orthorhombic barium silicide [No. 62] by r2SCAN+rVV10 => density 3.70 g/cm³, energy above competing phases -20 meV/atom, cohesive energy 4.42 eV/atom; vs experiment: density = 3.54 g/cm³ (orthorhombic BaSi2 type)
magnesium iron hexahydride [No. 225] by r²SCAN => formation energy -0.32 eV per atom; vs experiment: formation enthalpy = -232 kJ/mol (from the van 't Hoff equation)
ZnNbN [P4mm] by r²SCAN => volume 13.1 Å³ per atom
AsFeGe2 [No. 160] by r²SCAN => largest atomic moment 3.27 μB, magnetisation 0.00 T, size of the spin polarisation at Fermi level 0.00 %, lead of parallel spins over the best other order -191 meV per magnetic atom
orthorhombic palladium monogermanide by r²SCAN => volume 16.1 Å³ per atom; vs experiment: volume = 15.75 Å³/atom (diffraction)
CrS [C2/c], double counting: following, kelvin: 600 by PBEsol+DMFT at 600 K, paramagnetic => paramagnet's gap by DMFT 0.0 eV, paramagnet's largest lasting local moment along one axis by DMFT 3.90 μB, largest instantaneous local moment along one axis by DMFT 3.99 μB
CCrMoTa [No. 129] by r²SCAN => volume 13.0 Å³ per atom
CuCd4O(OH)3Cl4 [P3m1] by r2SCAN+rVV10 => formation energy -1.21 eV per atom